ZnGa2GeN4 [Pmc21], (001) surface
functional: r2SCAN meta-GGA
remark: may be polar
γ_surf: 2.5 J m-2

boron oxide [P3_121, no. 152]
functional: r2SCAN meta-GGA
V/N: 21 Å³ per atom
measured: B2O3 (P31): volume 9.05 Å³/atom (diffraction)

NaBi3S5 [C2/m, no. 12]
functional: r2SCAN+rVV10
remark: without LO-TO splitting
highest Γ-point phonon frequency: 315 cm^-1

iron trialuminide [P4_2/mnm, no. 136]
functional: HSE06 hybrid DFT
lattice thermal conductivity along the a axis at 300 K from the Boltzmann transport equation with HSE06: 11.06 W/(m·K)
bb component of the lattice thermal conductivity tensor at 300 K (BTE with HSE06 force constants): 11.06 W/(m·K)
lattice thermal conductivity along the c axis at 300 K (BTE, HSE06): 8.96 W/(m·K)
cutoff MFP giving half of the total lattice thermal conductivity at 300 K by the BTE with the HSE06 hybrid functional: 51.6 nm
κL,avg (300 K, isotopically pure, BTE, HSE06): 10.38 W/(m·K)
four-phonon scattering fraction for heat-carrying phonons at 300 K (BTE, HSE06): 3.2 %
measured: FeAl3 (C2/m): thermal conductivity 7.95 W/(m K) (thin reaction layer between steel and cast Al)

PbS [P4/ncc]
functional: r2SCAN meta-GGA
m*e along the lightest axis: 0.15 m_e
electron effective mass in the heaviest direction: 0.99 m_e
energy of the next band above the CBM at the same k-point, relative to the CBM: 0.16 eV
minimum interband spacing to the next-higher band over near-edge electron states: 0.00 eV
energy separation between the CBM and the opposite-spin conduction band edge: 0.00 eV
smallest principal effective mass of holes: 0.29 m_e
measured: PbS (Fm-3m): electron mass 0.1 m_e, hole mass 0.1 m_e (approximate)

NaSn2As2 [R-3m, no. 166]
functional: vdW-DF3-opt2
calculated density: 5.24 g/cm3
energy relative to competing phases: -25 meV atom⁻¹
density of states at the Fermi energy: 0.34 per eV per atom

SrNd3Te4 [Pm-3m, no. 221]
functional: DFT (PBEsol)
remark: 4f moments left out
net magnetization: 0.0 μB/atom

LiGaGe2N4 [Pc, no. 7]
functional: HSE06 hybrid DFT
formation energy: -0.4 eV atom⁻¹